Computed values

We ran GGA-PBEsol on Mn2AsBr (space group R3m, No. 160) (remark: doubtful: it includes the strain energy of another functional's geometry) and found that its heat of formation is -0.01 eV atom⁻¹.

When BaSrNb2O6 (space group P4/mmm, No. 123) ((001) plane strained biaxially by -0.75%) is calculated with GGA-PBE, the calculated VBM–CBM gap is 0.00 eV.

When ordered GaSe0.5S0.5 (space group P-3m1, No. 164) is calculated with revPBE+D3(BJ), the calculated Eg^dir is 1.233 eV.

We ran GGA-PBEsol on NbMo (space group Cmmm, No. 65) and found that its volume is 16.3 Å³ per atom.

We ran GGA-PBEsol on Y2Sc4InN7 (space group I4mm, No. 107) (under +2.25% shear between [100] and [001]) and found that its elastic strain energy is 2.586 meV atom⁻¹ and its shear stress is 2.981 GPa.

We ran HSE06@PBE on InGa3N4 (space group P3m1) (-2% uniaxial strain along [0001]) and found that its calculated VBM–CBM gap is 2.00 eV. Experimentally, InGa3N4 (alloy, P63mc) has a band gap of 2.55 eV (film, 105 nm, 295 K, optical transmission).

When AgGaSSe (space group C2, No. 5) (I212121-ordered) is calculated with RPBE, the calculated VBM–CBM gap is 0.72 eV. As measured, AgGaSSe (alloy, I-42d) has a band gap of 2.33 eV (nanostructure, UV-vis absorption edge extrapolation).

When LiInHf2O6 (space group Pmm2, No. 25) is calculated with GGA-PBEsol, the volume is 14.0 Å³ per atom.

When S (space group P3221) is calculated with r²SCAN, the volume is 27.4 Å³ per atom. As measured, S (Fddd) has a volume of 25.52 Å³/atom (diffraction).

We ran GGA-PBEsol on Ba2HfO4 (space group I4/mmm, No. 139) and found that its mean clamped-ion dielectric constant is 4.456, its n_avg (long-wavelength limit, mean over directions) is 2.111 and its refractive index difference ne − no is 0.026.

When WS3 (space group Pm-3m) is calculated with AM05, the electronic DOS in a window of about ±0.2 eV centered on the Fermi energy is 0.612 states/eV per atom and the average electron speed at the Fermi level is 5.600 10⁵ m/s.

We ran PET-OMAD-S (machine-learned potential) on Sn2SSe (space group R-3m) (remark: without LO-TO splitting) and found that its highest phonon wavenumber at q = 0 (without LO–TO splitting) is 173 cm-1.

When platinum dibismuthide (PtBi2) (space group P-3m1, No. 164) (P-3m1 before relaxation) is calculated with r²SCAN, the electronic DOS in a window of about ±0.2 eV centered on the Fermi energy is 0.588 states/eV per atom.

When TiHfCN (space group P4/mmm, No. 123) ((001) plane strained biaxially by -1%) is calculated with GGA-PBEsol, the strain component in the direction normal to (001) is 0.390 %.

When Na4IrO4 (space group I4/m, No. 87) (uniaxial ε_[110] = -3.6%, ε⊥ = 0) is calculated with GGA-PBE, the largest atomic spin magnetic moment is 1.615 μB, the elastic strain energy is 5.399 meV atom⁻¹ and the σ_uniaxial (tensile > 0) is -3.408 GPa.

We ran GGA-PBEsol on a sheet of NbMoS4 and found that its electronic DOS in a window of about ±0.2 eV centered on the Fermi energy is 0.491 states/eV per atom.

We ran revPBE on ordered Mg0.5Cd0.5Se (space group P3m1, No. 156) and found that its calculated VBM–CBM gap is 1.37 eV.

When CdI2 (space group R-3m) is calculated with LDA, the elastic stiffness constant C33 is 26.32 GPa and the elastic stiffness constant C44 is 7.50 GPa.

We ran LDA on Mn2FeSb (space group F-43m, No. 216) and found that its frequency of the lowest Γ-point optical mode (negative values denote imaginary frequencies) is 203.3 cm-1.

When Hf2Nb3 (space group Fmmm, No. 69) (biaxially strained by +1.5% in the (100) plane, cell otherwise fixed) is calculated with GGA-PBEsol, the electronic DOS in a window of about ±0.2 eV centered on the Fermi energy is 1.500 states/eV per atom, the elastic strain energy is 7.431 meV atom⁻¹ and the avg. in-plane stress (+ = tension) is 4.076 GPa.

We ran GFN1-xTB (tight binding) on ordered Ge0.125Si0.875 (space group Amm2, No. 38) ((100) plane strained biaxially by +0.5%) (remark: doubtful: the gap is so narrow that the bands may be inverted) and found that its directionally averaged hole effective mass (harmonic mean) is 0.278 m0.

We ran LDA on Ni3Au3InSn (space group Pmm2, No. 25) and found that its calculated VBM–CBM gap is 0.00 eV.

We ran SevenNet-l3i5 (machine-learned potential) on ordered Sn0.25Si0.75 (space group P-4m2, No. 115) and found that its elastic stiffness constant C44 is 37.17 GPa, its Hill-averaged Poisson ratio is 0.272, its Vickers hardness (empirical model) is 5.012 GPa, its polycrystalline longitudinal sound velocity is 5.489 km s⁻¹, its polycrystalline transverse sound velocity is 3.072 km s⁻¹ and its θD from elastic constants is 353.1 K.

We ran GGA-PBE on Li2TiO3 (space group C2/m) (C2/m order with 39% unlike pairs) (remark: doubtful) and found that its electronic DOS in a window of about ±0.4 eV centered on the Fermi energy is 0.348 states/eV per atom.